## Zr2CH2 [P-3m1]
r²SCAN+rVV10 results
density: 6.13 g/cm³
ΔE vs. competing phases: -126 meV/atom
cohesive energy per atom: 5.80 eV/atom
N(E_F): 0.13 per eV per atom

## wakefieldite (YVO4)
r2SCAN results
remark: without LO-TO splitting
top zone-centre optical mode: 914 cm^-1
expt.: highest zone-centre phonon = 891 cm⁻¹ (powder, FT-Raman)

## Cs2HfO3 [Cmcm]
r²SCAN+rVV10 results
density: 6.48 g/cm³
ΔE vs. competing phases: -82 meV/atom
cohesive energy per atom: 5.56 eV/atom

## chalcopyrite ZnSnP2 [I-42d]
a calculation of effective masses (r²SCAN on HSE06's structure, without spin-orbit coupling) results
smallest principal effective mass of holes: 0.42 m₀
m_h* along the heaviest direction: 0.43 m₀
separation ΔE between the top valence band and the next lower band at the hole band edge: 0.01 eV
smallest vertical gap to the next band up among states near the conduction band edge: 0.36 eV
smallest energy separation to the next band among states near the valence band maximum: 0.00 eV
mean m* of the heavier charge carrier (r²SCAN): 0.42 m₀

## KH [P63/mmc]
r²SCAN+rVV10 results
density: 1.51 g/cm³
ΔE vs. competing phases: 32 meV/atom
cohesive energy per atom: 1.91 eV/atom
expt.: KH (Fm-3m): density = 1.43 g/cm³ (298 K), cohesive energy = 88 kcal/mol (atomization energy per formula unit)

## PbSb2O6-type SrSb2O6 [P-31m]
r2SCAN results
m*_DOS,e: 0.43 m₀
minimum directional electron effective mass: 0.38 m₀
heaviest principal electron mass: 0.57 m₀
energy of the next band above the CBM at the same k-point, relative to the CBM: 3.00 eV
hole density-of-states effective mass: 8.47 m₀
smallest principal effective mass of holes: 3.07 m₀

## In3Ta3O6(BO3)2 [P-62m]
r²SCAN+rVV10 with independent particles and HSE06's gap, where absorption reaches 1 per μm results
remark: by direct transitions alone, 0.79 eV above the indirect gap
E(α = 1 μm⁻¹): 2.97 eV

## Cu3Ga3Se4Br4 [P-4]
r2SCAN results
electron band mass: 0.23 m₀

## Mg2PdCd [Fm-3m]
r2SCAN results
ΔE_f: -0.41 eV/atom

## CdGa2Te4 [I-42m]
r²SCAN+rVV10 results
min ω_opt(Γ): 51 cm^-1
frequency of the highest phonon mode: 238 cm^-1

## BaAu2TiS4 [I222]
HSE06 results
theoretical smallest direct gap: 1.52 eV

## alpha-Na2MgPb
r²SCAN+rVV10 results
ΔE_f: -0.23 eV/atom

## Li2RhGe [F-43m]
PBEsol with the coupling to phonons results
γ: 5.66 mJ/(mol K²)

## cubic double perovskite Ba2YBiO6
r²SCAN+rVV10 results
magnetic moment: 0.00 μ_B/atom

## K3CuAu2Bi2 [C2/m]
r²SCAN+rVV10 results
electron band mass: 0.22 m₀

## defect chalcopyrite CdGa2Se4 [I-4]
DD-RSH-CAM with spin-orbit coupling results
theoretical bandgap energy: 2.75 eV
expt.: band gap = 2.47 eV (powder, 295 K, diffuse reflectance)